WNbO₄ (P-6m2), under biaxial strain of -2% in the (0001) plane by PBE+D3(BJ) -> calculated band gap 0.00 eV
K₂W₃O₉ (P-3m1), uniaxially strained by -0.5% along [11-20] by DFT-PBE -> calculated band gap 0.00 eV
CaTiPd₄P₄ (C2/m) by PW91+SOC -> calculated band gap 0.00 eV
Mo₃ReS₈ (Pm), under biaxial strain of -0.8% in the (001) plane by GFN1-xTB (tight binding) (remark: doubtful: it relaxed to a cell whose proportions differ from the given one's by over 8%) -> calculated band gap 0.00 eV
Ba2Ti2N3F3 (Cm) by DFT-PBE -> calculated band gap 0.00 eV
wurtzite gallium(III) nitride (P6₃mc) by HSE03 -> calculated band gap 3.01 eV; vs experimental value: band gap = 3.42 eV (direct)
silver sulphide (Ag₂S) (Cmcm), -1.5% biaxial strain parallel to (001), zero out-of-plane strain by DFT-HSE06 -> calculated band gap 2.16 eV; vs experimental value: unstrained Ag2S (P21/c): band gap = 1.1 eV
KAu3S2 (C2/m) by r2SCAN+rVV10 -> calculated band gap 1.47 eV
Sr₄P₃ (I-43d) by DFT-PBE -> calculated band gap 0.00 eV
Sn₆S₅Se (P-3m1) by DFT-PBE -> calculated band gap 0.00 eV
GeSi₂ (Cm) by GFN1-xTB (tight binding) -> calculated band gap 0.20 eV
ordered SnS₁.₅Se₀.₅ (P3m1), under biaxial strain of +1% in the (0001) plane by PBE0@PBE -> calculated band gap 2.24 eV
AgCuO₂ (C2/m), under biaxial strain of -3% in the (001) plane by DFT-PBE -> calculated band gap 0.00 eV
Zr₂N₂O (Pm) by DFT-r2SCAN -> calculated band gap 0.25 eV
Ba₂PbSn₃O₉ (P4/mmm) by HSE06@PBE -> calculated band gap 2.74 eV
Mo8Se3Te (P3m1) by PBE+D3(BJ) -> calculated band gap 0.00 eV
ordered PbS₀.₅Se₀.₅ (P2/m), under biaxial strain of +1% in the (010) plane by DFT-HSE06 -> calculated band gap 0.66 eV; vs experimental value: unstrained PbS0.5Se0.5 (alloy, Fm-3m): band gap = 0.33 eV (300 K)
Ni₃Ir (Pmm2) by DFT-PBEsol -> calculated band gap 0.00 eV
cubic LAO (Pm-3m), uniaxially strained by -2% along [110] by DFT-PBE -> calculated band gap 3.30 eV; vs experimental value: unstrained LaAlO3 (perovskite, R-3c): band gap = 5.6 eV
Sn2SeCTe5 (P3m1) by DFT-HSE06 (remark: doubtful: the step to a band edge, which was taken from another method's bands, may not hold here) -> calculated band gap 0.00 eV
MgSc (Pm-3m), in the MgEr lattice by DFT-PBEsol -> calculated band gap 0.00 eV
NaLiS2 (P63/mmc) by HSE06@PBE -> calculated band gap 1.98 eV
Ge₂SiN₄ (Pm) by DFT-PBEsol -> calculated band gap 2.91 eV
Zn₇S₄Se₃ (R3m), under biaxial strain of +1.5% in the (0001) plane by mBJ -> calculated band gap 3.03 eV